DFT results

Compound	Symmetry	System	Theory	Remark	Result	measured
Pb3Zn2S4Se	R3m	-	PET-OMat-S (machine-learned potential)	doubtful: it relaxed to a cell whose proportions differ from the given one's by over 8%	volume 25.4 Å³/atom	-
Sc2TiInO6	R3, #146	constrained to the Sc2TiBiO6 lattice	r2SCAN meta-GGA	-	density of states within about 0.2 eV of the Fermi level 0.450 states/eV per atom	-
ordered Hf0.2Zr0.8N	I4/mmm, #139	-	DFT-LDA	-	density of states within about 0.2 eV of the Fermi level 0.312 states/eV per atom	-
CoMnF6	R-3, #148	-	r2SCAN meta-GGA	-	volume 11.4 Å³/atom	-
ordered CdS0.25Te0.75	R3m, #160	-	r2SCAN meta-GGA	-	energy of formation -0.58 eV/atom	-
CdSnO2	Pmm2, #25	8 GPa	r2SCAN+rVV10	-	computed band gap 0.42 eV	-
ordered Na2Li2Hf0.5Ti0.5O4	P-1, #2	-	LDA+U	-	computed band gap 3.13 eV	-
Rb2MgPo2	Ibam, #72	-	r2SCAN meta-GGA	-	mean electron mass 0.20 m_e	-
Cu2ZnSnS4	I-4	+2.4% biaxial strain in the (110) plane	PET-OMat-S (machine-learned potential)	-	volume 21.0 Å³/atom	unstrained Cu2ZnSnS4 (I-4): volume 20.02 Å³/atom (293 K, diffraction)
LaAlO3	P2_1/m, #11	-	GAM	-	bulk modulus 107 GPa	LaAlO3 (rhombohedral perovskite, R-3c): bulk modulus 177 GPa (XRD)
VRu5	Cmmm	-	RPA@r2SCAN	doubtful: it includes the strain energy of another functional's geometry	energy of formation 0.00 eV/atom	-
La3Pt2CuIn3	P-62m, #189	[0001], [1-100] shear strain component = +1.5%	HSE06 hybrid DFT	-	density of states within about 0.2 eV of the Fermi level 0.470 states/eV per atom; energy relative to the unstrained cell 0.812 meV/atom; shear stress 0.735 GPa	-